Q: What does DFT-r2SCAN give for Mo2GaAlGe2 (C2)?
A: The calculated band gap is 0.00 eV.

When Y5Ge3 (P63/mcm) is measured, the band gap is 0 eV (metallic, no gap).
Task: estimate the DFT-r2SCAN result for Y5Ge3 (P63/mcm).
Answer: calculated band gap 0.00 eV

Q: What does DFT-r2SCAN give for PbMg2O4 (Pnma)?
A: The calculated band gap is 1.21 eV.

Task: estimate the DFT-HSE06 result for Sc6HfNb5O24 (P-1).
Answer: calculated band gap 0.21 eV

Q: What does DFT-HSE06 give for Al3VO6 (R3)?
A: The calculated band gap is 3.40 eV.

Q: What does DFT (LDA) give for NiAlO2 (R-3m)?
A: The calculated band gap is 0.00 eV.

Q: What does DFT-r2SCAN give for K2NaSrCaY3Mn4O16 (P21/m)?
A: The calculated band gap is 0.31 eV.

Q: What does DFT-HSE06 give for Ac3Sc2AsS6 (Cmc21)?
A: The calculated band gap is 1.66 eV.

In experiments on NbS3 (P-1), the band gap is 1.0 eV (photoconduction edge).
Q: What does DFT-HSE06 give for NbS3-I (P-1)?
A: The calculated band gap is 1.12 eV.

Task: estimate the DFT-HSE06 result for CsAgUSe3 (Cmcm).
Answer: calculated band gap 1.87 eV

Q: What does an optimally tuned hybrid with spin-orbit coupling give for Ga2TaSbO8 (C2/c)?
A: The calculated band gap is 5.49 eV.

Task: estimate the DD-r2SCANH with spin-orbit coupling result for InAl2Sb3 (P63mc).
Answer: calculated band gap 1.25 eV

Q: What does DFT-HSE06 give for Be2Si2As3P (C2)?
A: The calculated band gap is 1.60 eV.

Q: What does DFT-HSE06 give for Li11Ti5O16 (P-1)?
A: The calculated band gap is 4.56 eV.

Q: What does DFT-HSE06 give for AgCuSe (Cmcm)?
A: The calculated band gap is 0.68 eV.

Task: estimate the G0W0 with spin-orbit coupling result for LiBiSe2 (R-3m).
Answer: calculated band gap 0.96 eV

Q: What does DFT-HSE06 give for Gd7HfV7SiO32 (Fmm2)?
A: The calculated band gap is 4.34 eV.

Q: What does an optimally tuned hybrid with spin-orbit coupling give for GaTeI (Pnma)?
A: The calculated band gap is 2.72 eV.

Q: What does DFT-HSE06 give for KNa3Ga4O8 (P-4)?
A: The calculated band gap is 4.54 eV.

Measurements on ZnGeN2 (Pna21) find a band gap of 3.2 eV.
Q: What does DFT-HSE06 give for ZnGeN2 (P-4m2)?
A: The calculated band gap is 2.51 eV.

Q: What does DFT-HSE06 give for Ca3PbS4 (C2/m)?
A: The calculated band gap is 3.02 eV.

Q: What does DFT-HSE06 give for Zn3BeTe4 (Pmn21)?
A: The calculated band gap is 2.63 eV.

Q: What does DFT-HSE06 give for Cs5AgP2 (P63/mmc)?
A: The calculated band gap is 0.88 eV.

Task: estimate the DFT-r2SCAN result for Mo2OsIr2N (P3m1).
Answer: calculated band gap 0.00 eV

Task: estimate the DFT-HSE06 result for Rb7SrCe3GdS12 (P2).
Answer: calculated band gap 2.15 eV

Task: estimate the DFT-r2SCAN result for TlMgF3 (Fd-3m).
Answer: calculated band gap 1.16 eV

Q: What does DFT-HSE06 give for NaLaOTe (P4/nmm)?
A: The calculated band gap is 2.88 eV.

Q: What does DFT-HSE06 give for Cs2Dy2SeS3 (R-3m) (remark: 4f levels left out)?
A: The calculated band gap is 2.80 eV.

Task: estimate the DFT-HSE06 result for Ba7Sr6Hg(O2)14 (P-1).
Answer: calculated band gap 3.15 eV

Task: estimate the DD-r2SCANH with spin-orbit coupling result for HfGe2MoTe3O2F16 (C2).
Answer: calculated band gap 3.69 eV

Q: What does DFT-HSE06 give for KAuF6 (R-3)?
A: The calculated band gap is 4.41 eV.

Q: What does DFT-HSE06 give for In8As6Te3 (Cm)?
A: The calculated band gap is 0.62 eV.